Compound & Symmetry & Theory & Remark & Result & experiment \\
\hline
TiSi & Pnma & r2SCAN & - & formation enthalpy -0.80 eV/atom & TiSi (orthorhombic, Pnma): formation enthalpy -39.2 kcal/mol \\
vanadium(II) bromide & #12 & RPBE//rev-vdW-DF2 & not checked against measurements; open d shells are described poorly without a U & formation enthalpy (from solid V and Br₂ gas) -0.86 eV/atom & - \\
aluminum nitride & - & RPBE//rev-vdW-DF2 & not checked against measurements & formation enthalpy -1.21 eV/atom & formation enthalpy -76.47 kcal/mol, or -1.658 eV/atom (single crystal, 298.15 K, direct nitridation calorimetry) \\
zirconium tetrabromide & #13 & optB88-vdW//rev-vdW-DF2 & not checked against measurements; has imaginary modes & formation enthalpy (from solid Zr and Br₂ gas) -1.74 eV/atom & - \\
rutile VO2 & P42/mnm & r²SCAN+rVV10//rev-vdW-DF2 & not checked against measurements; has imaginary modes; open d shells are described poorly without a U & formation enthalpy -2.69 eV/atom & formation enthalpy -713 kJ/mol (tetragonal) \\
Pd5Al & Pnma & optB88-vdW//rev-vdW-DF2 & counts from a falsely ferromagnetic state of an element & formation enthalpy -0.46 eV/atom & - \\
diruthenium phosphide & #62 & RPBE//rev-vdW-DF2 & not checked against measurements; has imaginary modes & formation enthalpy (from solid Ru and black phosphorus) -0.40 eV/atom & - \\
Zn$_7$Ta$_6$ & #166 & RPBE//rev-vdW-DF2 & not checked against measurements & formation enthalpy -0.07 eV/atom & - \\
ε-tantalum nitride & #189 & r²SCAN+rVV10//rev-vdW-DF2 & not checked against measurements & formation enthalpy -1.42 eV/atom & TaN (phase not stated): formation enthalpy -58.2 kcal/mol, or -1.26 eV/atom (298 K) \\
MgZn2-type Al$_2$Hf & - & rev-vdW-DF2 & - & formation enthalpy -0.44 eV/atom & - \\
TiAlN2 & I41/amd & RPBE on rescaled r²SCAN geometries & - & formation enthalpy -1.14 eV/atom & - \\
Mn5Si3-type pentatitanium trisilicide & - & r²SCAN+rVV10//rev-vdW-DF2 & - & formation enthalpy -0.83 eV/atom & formation enthalpy -624 kJ/mol, or -0.809 eV/atom (mass spectrometry) \\
α-Al2O3 & R-3c & rev-vdW-DF2 & not checked against measurements & formation enthalpy -3.21 eV/atom & formation enthalpy -399.09 kcal/mol, or -3.4612 eV/atom (corundum (α), 298 K) \\
monoclinic hafnium oxide & - & RPBE//rev-vdW-DF2 & not checked against measurements & formation enthalpy -3.26 eV/atom & formation enthalpy -1117.6 kJ/mol, or -3.861 eV/atom (monoclinic, 298 K, combustion calorimetry) \\
niobium carbide & #225 & r2SCAN & - & formation enthalpy -0.69 eV/atom & formation enthalpy -33 kcal/mol (NaCl type, 298 K) \\
zirconium tetrafluoride & #14 & optB88-vdW//rev-vdW-DF2 & not checked against measurements & formation enthalpy -3.94 eV/atom & ZrF4 (C2/c): formation enthalpy -445 kcal/mol (single crystal, 298 K) \\
β-molybdenum trichloride & - & r²SCAN+rVV10//rev-vdW-DF2 & not checked against measurements; open d shells are described poorly without a U & formation enthalpy -1.25 eV/atom & MoCl3 (phase not stated): formation enthalpy -92.5 kcal/mol (298 K) \\
tantalum phosphide & #109 & RPBE//rev-vdW-DF2 & not checked against measurements & formation enthalpy (from solid Ta and black phosphorus) -0.94 eV/atom & - \\
Ir3Si & I4/mcm & rev-vdW-DF2 & - & formation enthalpy -0.35 eV/atom & formation enthalpy -36.7 kcal/mol (298 K) \\
Rh$_3$P$_2$ & #115 & r²SCAN+rVV10//rev-vdW-DF2 & not checked against measurements; has imaginary modes & formation enthalpy (from solid Rh and black phosphorus) -0.76 eV/atom & - \\
Al$_3$Ru$_2$ & #139 & RPBE on rescaled r²SCAN geometries & - & formation enthalpy -0.68 eV/atom & - \\
C54 titanium disilicide & - & r²SCAN+rVV10//rev-vdW-DF2 & - & formation enthalpy -0.56 eV/atom & formation enthalpy -160 kJ/mol (mass spectrometry) \\
B2 IrAl & Pm-3m & optB88-vdW//rev-vdW-DF2 & - & formation enthalpy -0.95 eV/atom & formation enthalpy -185.5 kJ/mol, or -0.9613 eV/atom (powder, direct synthesis calorimetry) \\
Rh2P & Fm-3m & optB88-vdW//rev-vdW-DF2 & not checked against measurements & formation enthalpy (from solid Rh and black phosphorus) -0.69 eV/atom & - \\